DFT results

## PdCoSi2 (space group Pmc21)
DFT-r2SCAN results
volume: 13.0 Å³ per atom

## ZnSrO2 (space group Cmcm)
MACE-MPA-0 (machine-learned potential) results
volume: 14.3 Å³ per atom
experiment: ZnSrO2 (Pnma): volume 13.90 Å³/atom (diffraction)